We ran SevenNet-0+D3(BJ) (machine-learned potential) on GaInSc3N5 in Imm2 and found that its formation energy from the elements is -1.3 eV/atom.
We ran rVV10 on Pt2SSe2Te in P3m1 and found that its elastic modulus C33 is 41.84 GPa, its elastic modulus C44 is 25.75 GPa and its Hill-averaged Poisson ratio is 0.268.
When InAl2GaP2Sb2 in Pm is calculated with PET-OMAD-S (machine-learned potential), the cell volume per atom is 26 A^3/atom.
When InGa3P3Bi in R3m is calculated with PET-OMAD-S (machine-learned potential), the formation energy from the elements is -0.2 eV/atom.
When Li2BeSnS4 in I-4 is calculated with DFT (PBEsol), the cell volume per atom is 19 A^3/atom.
When NaSbSe2 in R-3m is calculated with DFT (PBEsol), the calculated smallest direct gap is 0.883 eV. Experimentally, NaSbSe2 (Fm-3m) has a band gap of 1.3 eV (298 K, approximate).
When SnNi2 in P4/nmm is calculated with DFT (PBEsol), the lattice constant a is 3.696 Å, the unit-cell parameter c is 6.132 Å, the crystallographic density D_x is 9.361 g/cm³ and the average nearest-neighbor distance is 2.496 Å.
We ran OFR2 on TaMo2N3 in R32 and found that its calculated band gap is 0.0 eV.
When AuV2Ti2 in I4/mmm is calculated with MACE-MPA-0 (machine-learned potential), the elastic modulus C44 is 26.78 GPa, the Hill-averaged Poisson ratio is 0.376, the aggregate compressional wave velocity V_P is 4.327 km s⁻¹, the shear sound speed (polycrystalline) is 1.927 km s⁻¹ and the Debye characteristic temperature from elastic data is 259.5 K.
We ran optB86b-vdW+U on VDyO4 in I41/amd and found that its calculated band gap is 3.2 eV. Experimentally, it has a band gap of 3.72 eV (powder, diffuse reflectance).
We ran HSE06 hybrid DFT on AlGa2In2Sb5 in I-4m2 and found that its calculated band gap is 0.7 eV.
When Co4LuYb in I-4m2 is calculated with optB88-vdW (remark: 4f moments left out), the density of electronic states g(E) within roughly 0.4 eV on either side of the Fermi level is 1.292 states/eV per atom, the spin polarization P close to the Fermi level is -35.64 % and the largest atomic spin magnetic moment is 0.775 Bohr magnetons.
When B19 AuTi ((100) plane strained biaxially by -1%) is calculated with EAM (force field), the lowest Γ-point phonon frequency excluding acoustic modes (imaginary reported as negative) is 50.45 cm^-1.
We ran PET-OMAD-S (machine-learned potential) on ordered CdI1.5Cl1.5 in C2 and found that its cell volume per atom is 41 A^3/atom.
When Zn2NbZr3 in P4/mmm is calculated with HSE06 hybrid DFT, the bulk modulus K is 107 GPa.
When Ba2AuCu in Fm-3m is calculated with SCAN (remark: doubtful), the mean magnitude of the group velocity on the Fermi surface is 4.833 10⁵ m/s.
We ran DFT (PBEsol) on Al6P5As in P-4m2 (ε_[001] = +0.8%, uniaxial) (remark: without LO-TO splitting) and found that its maximum zone-center phonon frequency (no LO-TO splitting) is 472 cm^-1.
When ScGeSb in P4/nmm is calculated with DFT (PBEsol) (remark: without LO-TO splitting), the maximum zone-center phonon frequency (no LO-TO splitting) is 226 cm^-1.
We ran DFT (PBEsol) on SnAuAg in I4mm and found that its formation energy from the elements is -0.1 eV/atom.
We ran DFT (PBEsol) on BiLa2O2 in I4/mmm ((001) plane strained biaxially by +1.6%) and found that its density of electronic states g(E) within roughly 0.2 eV on either side of the Fermi level is 0.165 states/eV per atom, its strain energy per atom is 4.883 meV/atom and its half-trace of the in-plane stress tensor (compression negative) is 2.076 GPa.
We ran DFT (PBEsol) on CaGeO3 in Pm-3m (cell parameters taken from CaSiO3) and found that its lowest Γ-point phonon frequency excluding acoustic modes (imaginary reported as negative) is 212.5 cm^-1, its orientationally averaged electronic relative permittivity ε_r,∞ is 3.988, its n_avg (long-wavelength limit, mean over directions) is 1.997 and its optical birefringence (extraordinary minus ordinary) is 0.000.
When AgYF4 in P4/mmm (cell parameters taken from LaAgF4) is calculated with HSE06 hybrid DFT, the calculated smallest direct gap is 4.735 eV and the median ħω of optical transitions is 13.09 eV.
When InAuScLi in F-43m is calculated with DFT (PBEsol) (remark: doubtful), the orientationally averaged electronic relative permittivity ε_r,∞ is 21.19, the lattice thermal conductivity (κ_xx + κ_yy + κ_zz)/3 at 300 K is 6.000 W/mK, the isotopically pure lattice thermal conductivity κ_pure at 300 K, averaged over x, y and z is 6.047 W/mK and the n_avg (long-wavelength limit, mean over directions) is 4.604.
We ran r2SCAN meta-GGA on Zn2RhCa in R3m and found that its electron-phonon resistivity at 300 K is 28 μΩ·cm.